compound, symmetry, method, remark, result, observed
LiAl2S3I, Cm, PET-MAD-S 1.6 (machine-learned potential), without LO-TO splitting, highest zone-center phonon frequency 463 cm-1, -
Ag2GaBSSe3, "P1, #1", DFT-r2SCAN, -, theoretical band gap 1.6 eV, -
Ca2NbN3, "C2/c, #15", HSEsol, -, bulk modulus 131 GPa, -
Hf3N4, "R-3m, #166", AM05, -, volume 12 Å³/atom, Hf3N4 (I-43d): volume = 10.75 Å³/atom (diffraction)